First-principles data

compound, space group, case, expt., functional, remark, result
beta-MoGe2, -, -, -, DFT-HSE06, without LO-TO splitting, top zone-centre optical mode 279 1/cm
AuIn2, Fm-3m, -0.8% uniaxial strain along [111], "unstrained AuIn2 (Fm-3m): band gap 0 eV (a metal, no gap)", MS1, -, calculated band gap Eg 0.00 eV
NbNiGe, I4/mmm, -, -, DFT-PBEsol, -, density of states N(E) averaged over approximately EF ± 0.2 eV 0.694 states/eV per atom; G_VRH 98.27 GPa; E_Hill 253.9 GPa; orientationally averaged unscreened plasma frequency 3.014 eV; basal-plane Drude plasma energy ħω_p 2.667 eV; Drude ħω_p (c-axis component) 3.608 eV
Sc2RuPd, P4/mmm, -, -, rev-vdW-DF2, -, density of states N(E) averaged over approximately EF ± 0.2 eV 0.317 states/eV per atom; mean Fermi speed 4.901 10⁵ m/s
Al5P2AsSb2, R3m, -, -, DFT-PBEsol, -, harmonic average of the effective mass of holes over crystal directions 0.243 m0; G_VRH 35.99 GPa; E_Hill 91.59 GPa; single-crystal elastic constant C11 120.7 GPa; single-crystal elastic constant C12 41.79 GPa
Sn5SiO12, Cm, -, -, DFT-r2SCAN, -, mean interatomic distance between silicon and its 4 nearest neighbouring atoms 1.644 Å; mean interatomic distance between tin and its 4 nearest neighbouring atoms 1.970 Å
Sc3RhNi2, P4/mmm, -, -, DFT-PBEsol, -, bulk modulus K 129 GPa
Hg4SiGe3Te4, P3m1, -, -, LDA (VWN), doubtful, density of states N(E) averaged over approximately EF ± 0.4 eV 0.199 states/eV per atom
KAl2NbO6, C2/m, -, -, DFT-HSE06, doubtful: it includes the strain energy of another functional's geometry, formation energy -2.70 eV per atom
Pb3CdSnS5, R3m, "uniaxially strained by +1% along [0001], zero transverse strain", -, DFT-HSE06, -, calculated band gap Eg 0.77 eV
Na2NiO2, R-3m, -, Na2NiO2 (Cmc21): volume 11.84 Å³/atom (diffraction), DFT-r2SCAN, -, average volume per atom 14.3 Å3/atom
Ge2Sn5Si, Cmm2, under biaxial strain of +1.5% in the (001) plane, -, GFN1-xTB (tight binding), doubtful: it relaxed to a cell whose proportions differ from the given one's by over 8%, "strain energy Es 2.264 meV per atom; average in-plane normal stress (+ tensile, − compressive) 0.664 GPa"